Calculated properties

crystal	symmetry	theory	result	expt.
B2 TiCo	-	PBE	bulk modulus 164 GPa	bulk modulus = 154 GPa
Co2Ni2Al3	R-3m	PW91	theoretical band gap 0.00 eV	-